We ran r2SCAN meta-GGA on L12 CrPt3 (space group Pm-3m) and found that its length of lattice vector a is 3.896 Å, its density is 17.90 g/cm3, its mean NN distance is 2.755 Å and its average distance from Pt to its 12 nearest neighbors is 2.755 Å. In the lab, CrPt3 (Pm-3m) shows a = 3.874 Å (quoted Cr-Cr distance along the cube edge).
We ran r2SCAN-L on L12 Ag₃In ([001]–[110] shear strain: +3.38%) and found that its calculated VBM–CBM gap is 0.00 eV.
When K2FeGeTe4 (space group I-42m) (-0.5% uniaxial strain along [001]) is calculated with r2SCAN+rVV10, the volume per atom is 31.6 Å3/atom.
We ran HSEsol on Ti₂CuPd₅ (space group I4/mmm) and found that its volume per atom is 14.2 Å3/atom.
We ran DFT (PBEsol) on CsRbOsO2F4 (space group Cm) (+1.5% biaxial strain in the (001) plane) and found that its calculated minimum vertical band gap is 1.202 eV.
When Pb₂HgSSe₂ (space group P3m1) is calculated with DFT (PBEsol), the directionally averaged hole effective mass (harmonic mean) is 0.583 m_e.
We ran DFT (PBEsol) on HfSiC₂ (space group Pmc2₁) ((001)-plane biaxial strain: -3.6%) (remark: without LO-TO splitting) and found that its maximum zone-center phonon frequency (no LO-TO splitting) is 852 cm^-1.
When SrGeSO6 (space group P312) is calculated with r2SCAN meta-GGA, the volume per atom is 11.7 Å3/atom.
When rock-salt indium nitride ([110] axis strained uniaxially by -3%) is calculated with MS-B86bl, the volume per atom is 12.7 Å3/atom. When unstrained InN (P63mc) is measured, the volume is 15.39 Å³/atom (diffraction).
When Pb₃Zn₂SeSTe₃ (space group Cm) is calculated with r2SCAN meta-GGA, the calculated minimum vertical band gap is 1.197 eV.
We ran PET-OMAD-S (machine-learned potential) on BePbSn₂Te₄ (space group P2/m) (remark: without LO-TO splitting) and found that its maximum zone-center phonon frequency (no LO-TO splitting) is 177 cm^-1.
We ran Hartree-Fock on Hf₂ZrS₃Se₃ (space group P3m1) and found that its calculated minimum vertical band gap is 7.843 eV.
We ran rev-vdW-DF2 on Zr₃S₄Se₂ (space group P31m) and found that its formation enthalpy is -1.63 eV/atom.
When Sb2Se2Te (space group R3m) is calculated with rVV10, the volume per atom is 30.1 Å3/atom. In experiments on it, the volume is 28.79 Å³/atom (diffraction).
When Hf₆Ga₂C (space group P4/mmm) is calculated with DFT-LDA, the DOS within ~0.2 eV of E_F is 0.774 states/eV per atom.
When HfHgS₂ (space group R3̄m) is calculated with SCAN, the calculated minimum vertical band gap is 0.691 eV.